Simulation summary

| Formula | Symmetry | System | expt. | Functional | Remark | Result |
|---|---|---|---|---|---|---|
| MnCd2Se3 | P63mc | - | - | SOGGA | not the ground state | net magnetic moment 0.8 μB/atom |
| Zn3InAlSe6 | R3 | - | - | PBEsol | doubtful | static dielectric constant 10 |
| Mo3Nb2Al | Cmmm | - | - | PBEsol | - | elastic Debye temperature 390.7 K |
| Zn4HfZr3 | P4/mmm | - | - | r2SCAN+SOC | - | density of states within about 0.2 eV of the Fermi level 0.245 states/eV per atom |
| Al2Pt2AgLa | Cccm | - | - | r2SCAN-L | - | calculated band gap 0.0 eV |
| zinc-blende CdSe | F-43m | - | band gap = 1.7 eV (zincblende, 300 K) | HSEsol | - | calculated band gap 1.3 eV |
| AsSCl | P3m1 | with the lattice vectors of SbSCl | - | HSE06+D3(BJ) | - | lowest optical phonon at the zone centre (negative if imaginary) -83.65 cm⁻¹ |
| AgGaSe2 (AGSe) | P-4m2 | - | AgGaSe2 (I-42d): highest zone-centre phonon = 252.1 cm⁻¹ (polarised infrared spectroscopy) | PBEsol+D3(BJ) | without LO-TO splitting | highest zone-center phonon frequency 277 cm-1 |